Computed values

Pb2FeTaO6 (No. 225), FM spin arrangement by r²SCAN → formation energy -2.01 eV atom⁻¹
TiCo (No. 166) by GGA-PBEsol → formation energy -0.10 eV atom⁻¹; vs experiment: TiCo (Pm-3m): formation enthalpy = -82.6 kJ/mol (298 K, direct synthesis calorimetry)
WHfO4 (No. 65) by r²SCAN (remark: doubtful: it includes the strain energy of another functional's geometry) → formation energy -2.75 eV atom⁻¹
W2RuPt (No. 25) by SevenNet-l3i5 (machine-learned potential) → formation energy -0.16 eV atom⁻¹
PtHgSe2 (C2/m) by GGA-PBE → formation energy -0.26 eV atom⁻¹
MoSSe (P3m1) by GGA-PBE (remark: doubtful: it includes the strain energy of another functional's geometry) → formation energy -0.76 eV atom⁻¹
Cu2ZnSnS4 (No. 121) by rSCAN (remark: doubtful: it includes the strain energy of another functional's geometry) → formation energy -0.59 eV atom⁻¹; vs experiment: Cu2ZnSnS4 (I-4): formation enthalpy = -467.6 kJ/mol, or -0.6058 eV/atom
RhCu2Al3 (No. 42) by r²SCAN (remark: doubtful: it includes the strain energy of another functional's geometry) → formation energy -0.31 eV atom⁻¹
FeInF5 (No. 63) by PBE+U → formation energy -2.67 eV atom⁻¹
TiSi2O6 (No. 21), C222 atomic arrangement with 33% mixed pairs by DFT-LDA → formation energy -3.15 eV atom⁻¹
Ca2SiO4 (No. 186) by GGA-PBEsol → formation energy -2.94 eV atom⁻¹; vs experiment: Ca2SiO4 (larnite, P21/c): formation enthalpy = -2319.6 kJ/mol (298 K)
TaWSe4 (No. 187) by PBE+D3(BJ) → formation energy -0.67 eV atom⁻¹
HfV2IrO8 (No. 12) by DFT-LDA (remark: doubtful) → formation energy -2.69 eV atom⁻¹
ordered Sn0.25Ge0.25Si0.5O2 (No. 44) by SevenNet-l3i5 (machine-learned potential) → formation energy -2.01 eV atom⁻¹
Ba2In2O5 (I4/mmm) by DFT-LDA (remark: doubtful: it includes the strain energy of another functional's geometry) → formation energy -2.27 eV atom⁻¹
ordered Ba0.5Ca0.5NbO3 (No. 225) by GGA-PBEsol → formation energy -2.89 eV atom⁻¹